{"compound": "Ca2Nb2O7(110) slab", "space_group": "C2/m", "system": "d_slab = 10.9 Å", "method": "HSE06", "theoretical smallest direct gap [eV]": 5.619}
{"compound": "ordered Cd0.25Zn0.75Se0.5Te0.5(11-20) slab", "space_group": "R3m", "system": "d_slab = 6.3 Å", "method": "HSE06", "theoretical smallest direct gap [eV]": 2.543}
{"compound": "ordered InCl0.6I0.4", "space_group": "C2/m", "method": "r2SCAN", "theoretical smallest direct gap [eV]": 1.506}
{"compound": "Ra2AuO3(010) slab", "space_group": "Immm", "system": "d_slab = 8.9 Å", "method": "HSE06", "theoretical smallest direct gap [eV]": 2.788}
{"compound": "SrTiF6(11-20) slab", "space_group": "R-3m", "system": "d_slab = 14.3 Å", "method": "PBEsol", "remark": "doubtful: this method may have relaxed the cell to another structure than the given one", "theoretical smallest direct gap [eV]": 4.838}
{"compound": "ordered Mg0.5Cd0.5S0.5Se0.5(11-20) slab", "space_group": "P3m1", "system": "d_slab = 4.2 Å", "method": "HSE06", "theoretical smallest direct gap [eV]": 3.701}
{"compound": "NaLi2Sb", "space_group": "Fm-3m", "method": "HSE06", "theoretical smallest direct gap [eV]": 2.443}
{"compound": "chalcopyrite AgInSe2(110) slab", "system": "d_slab = 6.4 Å", "expt.": "bulk AgInSe2 (I-42d): band gap = 1.19 eV (optical transmission edge)", "method": "PBEsol", "theoretical smallest direct gap [eV]": 1.329}
{"compound": "Ra2GeO4(001) slab", "space_group": "I4/mmm", "system": "d_slab = 20.0 Å", "method": "HSE06", "theoretical smallest direct gap [eV]": 3.067}
{"compound": "Fr2NaInF6", "space_group": "Fm-3m", "system": "(110) surface, 12.7 Å film", "method": "HISS", "theoretical smallest direct gap [eV]": 7.788}
{"compound": "Y3ScC2Se2", "space_group": "P3m1", "method": "HISS", "theoretical smallest direct gap [eV]": 1.435}
{"compound": "Bi2O2S(001) slab", "space_group": "Pnnm", "system": "d_slab = 9.5 Å", "method": "HISS", "theoretical smallest direct gap [eV]": 1.701}
{"compound": "Sc2Se3(010) slab", "space_group": "P21/m", "system": "d_slab = 7.6 Å", "expt.": "bulk Sc2Se3 (Fddd): band gap = 2.13 eV", "method": "HSE03", "theoretical smallest direct gap [eV]": 2.228}
{"compound": "NaAg4Cl5(100) slab", "space_group": "I4/mmm", "system": "d_slab = 3.9 Å", "method": "HSE06", "theoretical smallest direct gap [eV]": 3.473}
{"compound": "Ra2PbTeO6(110) slab", "space_group": "Fm-3m", "system": "d_slab = 9.2 Å", "method": "HSE06", "theoretical smallest direct gap [eV]": 1.981}
{"compound": "SnGe2(001) slab", "space_group": "I41/amd", "system": "d_slab = 13.5 Å, hydrogen termination", "method": "HISS", "theoretical smallest direct gap [eV]": 1.101}